Simulation summary

At the r2SCAN+rVV10 level, As2S5 (space group Fdd2) shows a bulk modulus B0 of 15 GPa.

At the HSE06 level, SbAsSe3 (space group P2_1/c, No. 14) shows a calculated direct band gap of 1.90 eV.

According to r2SCAN+rVV10, the (0001) surface of CdI2-type ZrSe2 has a surface energy of 0.16 J/m^2.

According to rev-vdW-DF2, Ta2Te (space group P4/nmm) has a calculated energy gap of 0.00 eV.

According to HSE06, YCl3 (space group C2/m, No. 12) has a calculated direct band gap of 6.02 eV.

At the r2SCAN level, MnOs (space group Pm-3m, No. 221) shows a ρ_calc of 15.13 g cm⁻³, a decomposition energy (negative if stable) of 56 meV per atom, a crystal binding energy relative to isolated atoms of 5.73 eV per atom and a density of states at the Fermi energy of 0.43 per eV per atom.

At the r2SCAN level, the (100) surface of TlCr3S5 (space group C2/m, No. 12) shows a surface energy of 0.54 J/m^2.

According to PBEsol, the (210) surface of A15 Cr3Ge (NSP calculation) has a WF of 4.53 eV.

According to r2SCAN, YMn4B4 (space group P2/c, No. 13) has a bulk modulus B0 of 159 GPa.

According to HSE06, Li5TaO5 (space group C2/m, No. 12) has a calculated direct band gap of 5.52 eV.

At the HSE06 level, Tl2Pt2O7 pyrochlore shows a calculated direct band gap of 1.93 eV.

According to r2SCAN+DMFT at 600 K with a fixed double counting, ZrCoSi (space group Pnma, No. 62) (double counting: fixed, kelvin: 600) has a magnetic-ion PDOS normalized to the total DOS at the poorer DMFT gap edge (0 when the gap is absent or determined by a wide band) of 0.00 %.

According to HSE06, Na2WO4 (space group Fd-3m, No. 227) has a calculated direct band gap of 6.76 eV.

At the r2SCAN level, the (100) surface of orthorhombic CaFeO3 shows a surface energy of 1.03 J/m^2.

At the r2SCAN level, LaBi2O4Cl (space group P2_1/c, No. 14) shows a calculated energy gap of 2.86 eV. Measurements on it find a band gap of 2.79 eV (powder, optical absorption edge).

According to HSE06, RbTlO2 (space group R-3m, No. 166) has a calculated direct band gap of 2.17 eV.

According to r2SCAN+rVV10, Cs2Bi2O5 (space group Imma) has a ρ_calc of 7.53 g cm⁻³, a decomposition energy (negative if stable) of 67 meV per atom, a crystal binding energy relative to isolated atoms of 3.62 eV per atom and a density of states at the Fermi energy of 0.09 per eV per atom.

At the r2SCAN level, the (010) surface of NiCrO4 (space group Cmcm) shows a surface energy of 0.77 J/m^2.

At the r2SCAN+U level, MgCdFe4O8 (space group R3m, No. 160) shows a rigidity modulus of 60 GPa and a Young's modulus E of 161 GPa.

According to r2SCAN, Y2NiGe (space group P21/m) has a bulk modulus B0 of 83 GPa.

According to r2SCAN, the (20-21) surface of Ta3AlC2 MAX phase has a surface energy of 2.47 J/m^2.

According to HSE06, cubic perovskite KMgH3 has a calculated direct band gap of 5.85 eV.

According to r2SCAN+rVV10, BaThTe4 (space group C2/m, No. 12) has a bulk modulus B0 of 41 GPa.

At the r2SCAN+rVV10 level, Hg3Se2S (space group Cc) shows a ρ_calc of 7.88 g cm⁻³, a decomposition energy (negative if stable) of 32 meV per atom, a crystal binding energy relative to isolated atoms of 2.00 eV per atom and a density of states at the Fermi energy of 0.01 per eV per atom.